First-principles data

formula & symmetry & case & observed & functional & result \\
\hline
TlTaBr$_5$Cl$_3$ & P1, no. 1 & - & - & r2SCAN+rVV10 & ΔE vs. competing phases 30 meV per atom \\
Li$_2$CdGe$_3$ & I$\bar{4}$2d, no. 122 & - & - & r2SCAN & −ε′/ε″ (300 nm) 0.32; reflectance at 300 nm 57 %; T$_{vis}$ (daylight, 10 nm thick film) 26 %; polarised reflectance contrast ΔR at 300 nm 6 points \\
Cs$_2$CrSnCl$_6$ & P4/mmm, no. 123 & - & - & r2SCAN+rVV10 & volumetric mass density 3.70 g/cm3; cohesive energy (E$_{coh}$) 3.44 eV/atom; density of states at the Fermi energy 0.166 per eV per atom \\
HfZr$_2$I$_2$Br$_4$ & Cm, no. 8 & - & - & HSE06 & calculated minimum direct band gap 1.67 eV \\
Sc$_2$AuGe & Fm$\bar{3}$m, no. 225 & - & - & PBE & largest atom-resolved magnetic moment 0.15 Bohr magnetons; saturation magnetization 0.07 T; absolute value of the spin polarization at E$_F$ 41 %; energy by which FM order is favored over the best competing order 3 meV per magnetic atom \\
KH$_2$Cl$_3$ & P2$_1$, no. 4 & - & - & r2SCAN+rVV10 & formation enthalpy -1.18 eV/atom \\
potassium azide (KN$_3$) & C2/m, no. 12 & - & KN3 (I4/mcm): density = 2.04 g/cm³ (293 K) & r2SCAN & volumetric mass density 2.02 g/cm3; cohesive energy (E$_{coh}$) 3.97 eV/atom \\
NaCu$_3$Te$_2$ & C2/m, no. 12 & - & - & r2SCAN & total magnetic moment per atom 0.00 μ_B/atom \\
Tb$_2$Pd$_6$P & Fm$\bar{3}$m, no. 225 & - & - & r2SCAN & mean atomic volume 17.5 Å³ per atom \\
PtGeP & P2$_1$/c, no. 14 & - & - & HSE06 & calculated E$_g$ 0.14 eV \\
PdHgPb & F$\bar{4}$3m, no. 216 & compare: mixture & - & PBEsol & V$_0$ (PBEsol) 22.99 Å³ per atom; PBEsol formation energy -0.160 eV/atom \\
Ta$_3$Mo$_2$Se$_2$ & I4/mmm, no. 139 & - & - & vdW-DF3-opt2 & total magnetic moment per atom 0.00 μ_B/atom \\
lead bromide (PbBr$_2$) & Pnnm, no. 58 & - & PbBr2 (Pnma): density = 6.66 g/cm³ (298 K), cohesive energy = 2.4 eV per atom & r2SCAN+rVV10 & volumetric mass density 5.62 g/cm3; ΔE vs. competing phases 48 meV per atom; cohesive energy (E$_{coh}$) 3.03 eV/atom \\
sodium dimolybdate (Na$_2$Mo$_2$O$_7$) & Cmce, no. 64 & - & density = 3.53 g/cm³ (orthorhombic) & r2SCAN+rVV10 & volumetric mass density 3.79 g/cm3; ΔE vs. competing phases -11 meV per atom; cohesive energy (E$_{coh}$) 5.33 eV/atom \\
W$_3$O$_6$(BO$_3$)$_2$ & Cm, no. 8 & - & - & HSE06 & calculated minimum direct band gap 3.78 eV; calculated SOC-corrected band gap 3.73 eV \\
LaHCl & R-3m & - & - & r2SCAN+rVV10 & volumetric mass density 4.37 g/cm3; cohesive energy (E$_{coh}$) 4.31 eV/atom; density of states at the Fermi energy 0.15 per eV per atom \\
La$_2$SiCl$_2$ & R$\bar{3}$m, no. 166 & - & - & HSE06 & calculated E$_g$ 0.65 eV \\
Ag$_9$Au$_7$S$_8$ & R$\bar{3}$m, no. 166 & - & - & r2SCAN & electronic part of the relative permittivity (ε$_{el}$) 9.06; frequency of the lowest Γ-point optical mode -3 cm⁻¹; highest Γ-point phonon frequency including LO–TO splitting 377 cm⁻¹ \\
C15 LaNi$_2$ & - & - & volume = 15.86 Å³/atom (diffraction) & PBEsol, at 300 K with vibrations & V(300 K) from PBEsol including phonons 15.99 Å³ per atom \\
tellurium trioxide (TeO$_3$) & R$\bar{3}$c, no. 167 & - & - & r2SCAN, of the electrons alone, at long wavelengths & n 2.130; birefringence 0.112 \\
In$_2$SbO$_5$ & Cmcm, no. 63 & - & - & r2SCAN & formation enthalpy -1.58 eV/atom \\
Zr$_3$Os & P4/mmm, no. 123 & - & - & r2SCAN & v$_F$ (rms) 4.83 10⁵ m/s \\
CdZnGeSe$_4$ & I$\bar{4}$, no. 82 & - & - & r2SCAN+rVV10 & mean atomic volume 25.1 Å³ per atom \\
HfTiB2 & P21/m & - & - & r2SCAN & total magnetic moment per atom 0.00 μ_B/atom \\
Mg$_2$PdAl & P6$_3$/mmc, no. 194 & wavelength: 532, thickness: 10 & - & PBEsol, for the best-conducting or the mean polarisation & lowest plasmon energy for the most conductive or the average polarisation 13.85 eV \\
LiTaSiO5 & P21/c & - & - & HSE06 & calculated minimum direct band gap 5.55 eV \\
UCrB4 & P6/mmm & - & - & PBE & mean atomic volume 9.2 Å³ per atom \\
Mg$_4$V$_3$O$_{10}$(AsO$_4$) & Cm, no. 8 & - & - & r2SCAN & formation enthalpy -2.59 eV/atom \\
TaVOs & P$\bar{3}$m1, no. 164 & - & - & r2SCAN & mean atomic volume 15.0 Å³ per atom \\
CuZn$_4$PS$_3$ & P3m1, no. 156 & - & - & a calculation of effective masses (r2SCAN on HSE06's structure, without spin-orbit coupling) & average effective mass of the heavier carrier (r2SCAN) 0.28 m_0 \\
lead indium tantalate (Pb$_2$InTaO$_6$) & R3, no. 146 & - & - & a calculation of effective masses (r2SCAN on HSE06's structure, without spin-orbit coupling) & average effective mass of holes with the r²SCAN functional 1.76 m_0; conduction-band density of states effective mass 0.84 m_0; smallest principal value of the conduction-band effective mass tensor 0.38 m_0; m*$_e$ along the heaviest axis 0.41 m_0; energy separation to the next conduction band at the CBM 1.20 eV; hole DOS mass 4.89 m_0 \\
calcite-type scandium borate & - & - & - & r2SCAN & ion-clamped dielectric constant (r²SCAN) 3.63 \\